Simulation summary

triclinic CuAgZnSiSTe₃ (P1), -0.8% biaxial strain parallel to (001) by DFT (PBEsol) -> strain energy E_s 0.613 meV per atom, average in-plane stress (tensile positive) -0.494 GPa
tetragonal Sr₂SSe (P4/mmm) by DD-r2SCANH -> calculated bandgap 3.90 eV
rhombohedral CoZnSn₂O₆ (R3) by DFT (PBEsol) -> volume 11.3 Å^3/atom
OsNi5 (Cmmm) by MACE-MPA-0 (machine-learned potential) -> volume 11.6 Å^3/atom
RbIn4I5 (I4/m), +2.25% biaxial strain in the (001) plane by PET-OMAD-S (machine-learned potential) -> lowest optical-branch frequency at the BZ center (negative for an imaginary mode) 13.68 cm^-1
hexagonal WGeSi (P-62m) by HSE06 hybrid DFT -> volume 15.1 Å^3/atom
tetragonal Rh₈PdPt (P4/m) by MACE-MPA-0 (machine-learned potential) (remark: without LO-TO splitting) -> ω_max(Γ) 199 cm^-1
B19 TiPt (Pmma) by BLYP -> volume 16.5 Å^3/atom [experiment: TiPt (Pm-3m): volume = 16.26 Å³/atom (diffraction)]